With PET-OMAD-S (machine-learned potential), we obtain for Al2SbAs (P-4m2) a modulus of rigidity (Hill average) of 32.73 GPa, an E$_{Hill}$ of 82.56 GPa, a max. Γ phonon freq. (computed cell) of 362.8 cm^-1, an excess enthalpy over a mechanical mixture of F-43m AlAs and F-43m AlSb of 25.79 meV per atom, a Poisson's ratio (Voigt–Reuss–Hill average) of 0.261 and a longitudinal wave speed c$_{L}$ in a polycrystal of 5.022 km/s.

Calculations on InNaS$_{2}$ (R-3m, No. 166) with PET-OMAD-S (machine-learned potential) yield a modulus of rigidity (Hill average) of 29.28 GPa, an E$_{Hill}$ of 72.95 GPa, an elastic tensor component C$_{11}$ of 101.4 GPa, an elastic tensor component C$_{12}$ of 35.15 GPa, an elastic tensor component C$_{13}$ of 24.74 GPa and an elastic tensor component C$_{33}$ of 68.67 GPa.

Calculations on Mg$_{3}$O$_{4}$Sr (Pm-3m, No. 221) with PBEsol yield a modulus of rigidity (Hill average) of 88.86 GPa, an E$_{Hill}$ of 216.5 GPa, a max. Γ phonon freq. (computed cell) of 582.9 cm^-1, a Poisson's ratio (Voigt–Reuss–Hill average) of 0.218, a longitudinal wave speed c$_{L}$ in a polycrystal of 7.921 km/s and a S-wave velocity of the polycrystalline material of 4.757 km/s.

Calculations on SrMg2Sb2 (C2/m) with PET-OMAD-S (machine-learned potential) yield a modulus of rigidity (Hill average) of 25.42 GPa, an E$_{Hill}$ of 62.47 GPa, a max. Γ phonon freq. (computed cell) of 268.3 cm^-1, a Poisson's ratio (Voigt–Reuss–Hill average) of 0.229, a longitudinal wave speed c$_{L}$ in a polycrystal of 4.113 km/s and a S-wave velocity of the polycrystalline material of 2.439 km/s.

Calculations on C$_{2}$GeZr (P3m1, No. 156) with PET-OMAD-S (machine-learned potential) yield a modulus of rigidity (Hill average) of 48.66 GPa, an E$_{Hill}$ of 131.6 GPa, an elastic tensor component C$_{11}$ of 249.5 GPa, an elastic tensor component C$_{12}$ of 91.33 GPa, an elastic tensor component C$_{13}$ of 107.4 GPa and an elastic tensor component C$_{33}$ of 219.9 GPa.

With PBEsol, we obtain for NbAs (I41md) a modulus of rigidity (Hill average) of 95.48 GPa, an E$_{Hill}$ of 242.9 GPa, an elastic tensor component C$_{11}$ of 291.4 GPa, an elastic tensor component C$_{12}$ of 155.2 GPa, an elastic tensor component C$_{13}$ of 122.5 GPa and an elastic tensor component C$_{33}$ of 235.7 GPa.

With PET-OMAD-S (machine-learned potential), we obtain for MgCdTe2 (P3m1) a modulus of rigidity (Hill average) of 12.07 GPa, an E$_{Hill}$ of 32.72 GPa, an elastic tensor component C$_{11}$ of 54.64 GPa, an elastic tensor component C$_{12}$ of 31.90 GPa, an elastic tensor component C$_{13}$ of 25.96 GPa and an elastic tensor component C$_{33}$ of 62.25 GPa.

With PBEsol, we obtain for rock salt strontium oxide (Fm-3m, No. 225) a modulus of rigidity (Hill average) of 59.95 GPa, an E$_{Hill}$ of 148.3 GPa, an elastic tensor component C$_{11}$ of 185.6 GPa, an elastic tensor component C$_{12}$ of 48.15 GPa, an elastic tensor component C$_{44}$ of 54.73 GPa and a Poisson's ratio (Voigt–Reuss–Hill average) of 0.237. Measurements on it find a shear modulus of 58.7 GPa, a Young's modulus of 143 GPa (cubic, 293 K, polycrystal average from single-crystal data), a C11 of 173 GPa, a C12 of 46 GPa (rocksalt), a C44 of 55.6 GPa (298 K) and a Poisson's ratio of 0.21 (cubic, polycrystal, 293 K).

With PBEsol, we obtain for cubic zinc selenide (+1% strain applied along the [111] axis) a modulus of rigidity (Hill average) of 28.70 GPa, an E$_{Hill}$ of 74.96 GPa, a total energy per atom referenced to zero strain of 0.496 meV per atom, a Poisson's ratio (Voigt–Reuss–Hill average) of 0.306 and a longitudinal wave speed c$_{L}$ in a polycrystal of 4.382 km/s. In experiments on unstrained ZnSe (F-43m), the shear modulus is 29.1 GPa, the Young's modulus is 67.2 GPa (polycrystal, 298 K, chemical vapour deposited) and the longitudinal speed of sound is 4.37 km/s. In experiments on unstrained ZnSe (sphalerite, F-43m), the Poisson's ratio is 0.28 (CVD material).

With PBEsol, we obtain for fluorite-type strontium chloride a modulus of rigidity (Hill average) of 14.90 GPa, an E$_{Hill}$ of 39.56 GPa, an elastic tensor component C$_{11}$ of 72.92 GPa, an elastic tensor component C$_{12}$ of 20.92 GPa and an elastic tensor component C$_{44}$ of 10.08 GPa. When it is measured, the shear modulus is 16.1 GPa (fluorite), the C11 is 70.2 GPa (195 K, ultrasonic pulse echo), the C12 is 16.4 GPa and the C44 is 9.72 GPa.

Calculations on magnesium metasilicate ilmenite (at 3 GPa) with PET-OMAD-S (machine-learned potential) yield a modulus of rigidity (Hill average) of 130.0 GPa, an E$_{Hill}$ of 323.5 GPa, an elastic tensor component C$_{11}$ of 445.2 GPa, an elastic tensor component C$_{12}$ of 151.8 GPa, an elastic tensor component C$_{13}$ of 89.72 GPa and an elastic tensor component C$_{33}$ of 365.3 GPa. Measurements on MgSiO3 (R-3) at ambient pressure find a shear modulus of 132 GPa (single crystal, Brillouin spectroscopy at room conditions) and a C13 of 78 GPa (single crystal, Brillouin spectroscopy at room conditions). Measurements on MgSiO3 (ilmenite structure, R-3) at ambient pressure find a C12 of 168 GPa (298 K) and a C33 of 382 GPa (298 K). Measurements on MgSiO3 (ilmenite, R-3) at ambient pressure find a C11 of 472 GPa (single crystal). Measurements on MgSiO3 (phase not stated) at ambient pressure find a Young's modulus of 90 GPa (ceramic).

Calculations on AlMoNiW (F-43m, No. 216) with r²SCAN yield a modulus of rigidity (Hill average) of 62.14 GPa, an E$_{Hill}$ of 170.4 GPa, an elastic tensor component C$_{11}$ of 264.3 GPa, an elastic tensor component C$_{12}$ of 198.0 GPa, an elastic tensor component C$_{44}$ of 94.52 GPa and a Poisson's ratio (Voigt–Reuss–Hill average) of 0.371.

With SevenNet-l3i5 (machine-learned potential), we obtain for Hf$_{2}$N$_{4}$TiZr (P4mm, No. 99) a modulus of rigidity (Hill average) of 123.2 GPa, an E$_{Hill}$ of 319.2 GPa, an elastic tensor component C$_{11}$ of 418.4 GPa, an elastic tensor component C$_{12}$ of 214.8 GPa, an elastic tensor component C$_{13}$ of 150.6 GPa and an elastic tensor component C$_{33}$ of 475.3 GPa.

Calculations on rock salt silver bromide (Fm-3m, No. 225) (at 6 GPa) with PET-OMAD-S (machine-learned potential) yield a modulus of rigidity (Hill average) of 9.04 GPa, an E$_{Hill}$ of 26.11 GPa, an elastic tensor component C$_{11}$ of 128.0 GPa, an elastic tensor component C$_{12}$ of 54.34 GPa, an elastic tensor component C$_{44}$ of 1.50 GPa and a Poisson's ratio (Voigt–Reuss–Hill average) of 0.445. Experimentally, AgBr (Fm-3m) at ambient pressure has a shear modulus of 8.8 GPa, a Young's modulus of 25.3 GPa, a C11 of 56 GPa (single crystal, 298 K), a C12 of 32.7 GPa (300 K), a C44 of 7.2 GPa (300 K) and a Poisson's ratio of 0.399.

Calculations on BAl2P2As (P3m1) with PET-MAD-S 1.6 (machine-learned potential) yield a modulus of rigidity (Hill average) of 60.29 GPa, an E$_{Hill}$ of 148.8 GPa, an elastic tensor component C$_{11}$ of 172.7 GPa, an elastic tensor component C$_{12}$ of 50.47 GPa, an elastic tensor component C$_{13}$ of 43.85 GPa and an elastic tensor component C$_{33}$ of 221.7 GPa.

With PBEsol, we obtain for RbS$_{2}$Sc (R-3m, No. 166) a modulus of rigidity (Hill average) of 32.43 GPa, an E$_{Hill}$ of 80.54 GPa, an elastic tensor component C$_{11}$ of 96.60 GPa, an elastic tensor component C$_{12}$ of 27.49 GPa and an elastic tensor component C$_{13}$ of 29.10 GPa.

With PET-OMAD-S (machine-learned potential), we obtain for smithsonite (ZnCO3) (R-3c) (at 10 GPa) a modulus of rigidity (Hill average) of 67.67 GPa, an E$_{Hill}$ of 180.2 GPa, an elastic tensor component C$_{11}$ of 329.9 GPa, an elastic tensor component C$_{12}$ of 151.8 GPa, an elastic tensor component C$_{13}$ of 124.6 GPa and an elastic tensor component C$_{33}$ of 202.0 GPa.

With MACE-MPA-0 (machine-learned potential), we obtain for ZrWAlC (P63mc) a modulus of rigidity (Hill average) of 83.84 GPa, an E$_{Hill}$ of 212.8 GPa, an elastic tensor component C$_{11}$ of 262.1 GPa, an elastic tensor component C$_{12}$ of 103.0 GPa, an elastic tensor component C$_{13}$ of 105.4 GPa and an elastic tensor component C$_{33}$ of 233.1 GPa.

With PBEsol, we obtain for zinc blende GeSi ((001) plane strained biaxially by -1.5%) a modulus of rigidity (Hill average) of 58.09 GPa, an E$_{Hill}$ of 142.9 GPa, a total energy per atom referenced to zero strain of 4.690 meV per atom, an avg. in-plane stress (+ = tension) of -2.353 GPa and a Poisson's ratio (Voigt–Reuss–Hill average) of 0.230.

With PBEsol, we obtain for marcasite FeS2 (Pnnm) a modulus of rigidity (Hill average) of 140.1 GPa, an E$_{Hill}$ of 331.4 GPa, a Poisson's ratio (Voigt–Reuss–Hill average) of 0.182, a longitudinal wave speed c$_{L}$ in a polycrystal of 8.394 km/s and a S-wave velocity of the polycrystalline material of 5.231 km/s. In experiments on FeS2 (Pa-3), the shear modulus is 125.7 GPa (295 K, Voigt-Reuss-Hill average of measured elastic constants). In experiments on FeS2 (pyrite, Pa-3), the Young's modulus is 299.9 GPa, the Poisson's ratio is 0.15, the longitudinal speed of sound is 8.1 km/s and the transverse speed of sound is 5.45 km/s.

Calculations on AuK$_{2}$P (Cmcm, No. 63) with PET-OMAD-S (machine-learned potential) yield a modulus of rigidity (Hill average) of 10.26 GPa, an E$_{Hill}$ of 26.58 GPa, a Poisson's ratio (Voigt–Reuss–Hill average) of 0.296, a longitudinal wave speed c$_{L}$ in a polycrystal of 2.751 km/s, a S-wave velocity of the polycrystalline material of 1.482 km/s and a Θ$_{D}$ (elastic) of 163.8 K.

With PBEsol, we obtain for LiS$_{2}$Sc (R-3m, No. 166) a modulus of rigidity (Hill average) of 39.97 GPa, an E$_{Hill}$ of 97.99 GPa, an elastic tensor component C$_{11}$ of 138.1 GPa, an elastic tensor component C$_{12}$ of 34.31 GPa and an elastic tensor component C$_{13}$ of 27.47 GPa.

With SevenNet-0 (machine-learned potential), we obtain for BeMoO$_{4}$ (beryllium molybdate) (I-4, No. 82) a modulus of rigidity (Hill average) of 22.86 GPa, an E$_{Hill}$ of 62.12 GPa, an elastic tensor component C$_{11}$ of 107.9 GPa, an elastic tensor component C$_{12}$ of 48.74 GPa, an elastic tensor component C$_{13}$ of 62.88 GPa and an elastic tensor component C$_{33}$ of 94.12 GPa.

With PET-OMAD-S (machine-learned potential), we obtain for Al$_{2}$CaSe$_{4}$ (I-4, No. 82) a modulus of rigidity (Hill average) of 13.80 GPa, an E$_{Hill}$ of 35.31 GPa, an elastic tensor component C$_{11}$ of 71.75 GPa, an elastic tensor component C$_{12}$ of 17.47 GPa, an elastic tensor component C$_{13}$ of 19.64 GPa and an elastic tensor component C$_{33}$ of 22.55 GPa.

Calculations on Rb2HgO2 (I4/mmm) with PBEsol yield a modulus of rigidity (Hill average) of 12.41 GPa, an E$_{Hill}$ of 32.47 GPa, an elastic tensor component C$_{11}$ of 36.45 GPa, an elastic tensor component C$_{12}$ of 17.21 GPa and an elastic tensor component C$_{13}$ of 21.01 GPa.

Calculations on O3-NaO$_{2}$Rh ((0001) plane strained biaxially by +2%) with PBEsol yield a modulus of rigidity (Hill average) of 70.52 GPa, an E$_{Hill}$ of 175.9 GPa, an elastic tensor component C$_{11}$ of 272.7 GPa, an elastic tensor component C$_{12}$ of 73.49 GPa and an elastic tensor component C$_{13}$ of 62.09 GPa.

Calculations on LiIO$_{3}$ (lithium iodate) (P6$_{3}$, No. 173) with PBEsol yield a modulus of rigidity (Hill average) of 27.82 GPa, an E$_{Hill}$ of 67.55 GPa, an elastic tensor component C$_{11}$ of 96.38 GPa, an elastic tensor component C$_{12}$ of 34.72 GPa and an elastic tensor component C$_{13}$ of 12.67 GPa. Experiment gives it a shear modulus of 22.53 GPa (hexagonal, 298 K, Hill average of measured adiabatic single-crystal elastic constants), a Young's modulus of 55 GPa, a C11 of 83 GPa (α, hexagonal, single crystal, 293 K, ultrasonic), a C12 of 31.84 GPa (hexagonal, single crystal, 298 K, constant electric field) and a C13 of 20.8 GPa (α, single crystal, constant electric field).

Calculations on GaN$_{2}$Sc (R-3m, No. 166) ((0001) plane strained biaxially by +1%) with PBEsol yield a modulus of rigidity (Hill average) of 96.28 GPa, an E$_{Hill}$ of 249.7 GPa, an elastic tensor component C$_{11}$ of 402.9 GPa, an elastic tensor component C$_{12}$ of 123.8 GPa and an elastic tensor component C$_{13}$ of 96.00 GPa.

With EAM (force field), we obtain for Ag$_{3}$Pt (Pmmm, No. 47) a modulus of rigidity (Hill average) of 42.32 GPa, an E$_{Hill}$ of 115.0 GPa, a Poisson's ratio (Voigt–Reuss–Hill average) of 0.358, a longitudinal wave speed c$_{L}$ in a polycrystal of 3.765 km/s, a S-wave velocity of the polycrystalline material of 1.771 km/s and a Θ$_{D}$ (elastic) of 235.7 K.

With PBE, we obtain for Br$_{4}$CsK$_{3}$ (Pm-3m, No. 221) a modulus of rigidity (Hill average) of 6.60 GPa, an E$_{Hill}$ of 16.86 GPa, a max. Γ phonon freq. (computed cell) of 111.0 cm^-1, an excess enthalpy over a mechanical mixture of Fm-3m KBr and Fm-3m CsBr of 28.95 meV per atom, a Poisson's ratio (Voigt–Reuss–Hill average) of 0.277 and a longitudinal wave speed c$_{L}$ in a polycrystal of 2.740 km/s.

With PET-OMAD-S (machine-learned potential), we obtain for CaTa$_{2}$O$_{6}$ (calcium metatantalate) (P-31m, No. 162) a modulus of rigidity (Hill average) of 51.80 GPa, an E$_{Hill}$ of 134.1 GPa, an elastic tensor component C$_{11}$ of 261.0 GPa, an elastic tensor component C$_{12}$ of 133.8 GPa, an elastic tensor component C$_{13}$ of 57.65 GPa and an elastic tensor component C$_{33}$ of 104.6 GPa.

With PBEsol, we obtain for Al$_{2}$PSb (P-4m2, No. 115) a modulus of rigidity (Hill average) of 35.66 GPa, an E$_{Hill}$ of 90.94 GPa, a max. Γ phonon freq. (computed cell) of 383.3 cm^-1, an excess enthalpy over a mechanical mixture of F-43m AlSb and F-43m AlP of 70.39 meV per atom, a Poisson's ratio (Voigt–Reuss–Hill average) of 0.275 and a longitudinal wave speed c$_{L}$ in a polycrystal of 5.735 km/s.